Simulation summary

MACE-MPA-0 (machine-learned potential) run on tetragonal Ni2GeSi (P4/mmm, #123) finished: single-crystal elastic constant C11 = 160.3 GPa, single-crystal elastic constant C12 = 119.2 GPa, single-crystal elastic constant C13 = 75.79 GPa, single-crystal elastic constant C33 = 125.8 GPa, single-crystal elastic constant C44 = -44.80 GPa
r2SCAN meta-GGA run on orthorhombic AuTe2I (Pmma, #51), biaxial ε_∥ = -2.4%, (001) plane finished: a = 12.67 Å, lattice constant b = 3.996 Å, c-axis lattice parameter = 4.926 Å, density ρ = 7.708 g/cm^3, average nearest-neighbor distance ⟨d_NN⟩ = 2.864 Å, minimum first-shell distance around I = 3.358 Å; vs measured: AuTe2I (Pmma): a = 12.579, b = 4.056, c = 4.741 Å (diffraction, on the paper's own axes)
PET-OMAD-S (machine-learned potential) run on rhombohedral LiMoS2 (R-3m, #166) finished: lowest zone-center optical phonon frequency (negative if imaginary) = 214.6 cm-1
DFT (PBEsol) run on tetragonal Cu2Co3Ni3 (P4mm, #99) finished: magnetization M = 0.87 Bohr magnetons per atom
HSE06@PBE run on trigonal MgZn3O4 (P3m1, #156), biaxial ε_∥ = -1%, (0001) plane finished: theoretical electronic band gap = 2.88 eV; vs measured: MgZn3O4 (alloy, P63mc): band gap 3.83 eV (film, optical absorption)
SevenNet-l3i5 (machine-learned potential) run on rhombohedral VHfCN (R3m, #160), biaxial ε_∥ = -1%, (0001) plane finished: atomic volume = 10.3 A^3/atom
PBE+U run on monoclinic CsNa7Co2O6 (C2/m, #12) finished: magnetization M = 0.00 Bohr magnetons per atom
r2SCAN meta-GGA run on rhombohedral Pb2NbTiO6 (R3m, #160) finished: density ρ = 8.407 g/cm^3, average nearest-neighbor distance ⟨d_NN⟩ = 2.120 Å, a = 5.658 Å, c-axis lattice parameter = 13.92 Å, avg. NN distance at the Nb site (6 neighbors) = 2.013 Å